| compound | space group | case | theory | remark | result | experimental value |
|---|---|---|---|---|---|---|
| rock-salt YP | Fm-3m | - | MACE-MPA-0 (machine-learned potential) | - | bulk modulus 93 GPa | - |
| ordered NiP₀.₅As₀.₅ | C2/m | pressurized to 8 GPa | DFT-PBEsol | - | longest distance from Ni to its first shell of neighbours 2.541 Å; change in volume -4.234 % | - |
| ordered In₀.₂₅Ga₀.₇₅P | P-4m2 | - | DFT-PBEsol | - | elastic Debye temperature 388.4 K | - |
| Ge₅Si₉ | R3m | +1.5% [0001] uniaxial strain | Tersoff (force field) | - | energy relative to the unstrained cell 2.367 meV/atom; uniaxial stress, positive in tension 2.414 GPa | - |
| NbWMo2S8 | Pmm2 | -3% biaxial strain in the (010) plane, other dimensions held | r²SCAN+D3(BJ) | - | density of states within about 0.4 eV of the Fermi level 0.221 states/eV per atom; energy relative to the unstrained cell 31.17 meV/atom; mean in-plane stress, positive in tension -9.662 GPa | - |
| AlBN₂ | P-6m2 | pressurized to 1 GPa | PBEsol0 | - | calculated band gap 4.08 eV | - |
| FeNiB2 | I-4m2 | +3.6% biaxial strain in the (100) plane | SCAN | - | net moment 0.44 μB/atom | - |
| face-centered cubic Ag | - | - | PET-OMat-S (machine-learned potential) | - | volume 17.9 Å³/atom | volume 17.06 Å³/atom (diffraction) |
| perovskite Mn₂SbFeO₆ | - | - | PBE+U | - | net moment 0.50 μB/atom | Mn2SbFeO6 (ilmenite-type, Fe/Sb disordered, R-3): saturation moment per atom 0.435 μB (ceramic, 10 K, SQUID magnetometry) |
| Li4PbSe2I2 | P4/mmm | - | mBJ | - | calculated band gap 1.45 eV | - |
| CdSnPBi | R3m | - | PW91 | doubtful | density of states within about 0.2 eV of the Fermi level 0.042 states/eV per atom | - |
| LiSbSe₂ | Cmme | - | optB88-vdW | doubtful: it includes the strain energy of another functional's geometry | energy relative to the I41/amd order 11.09 meV/atom | - |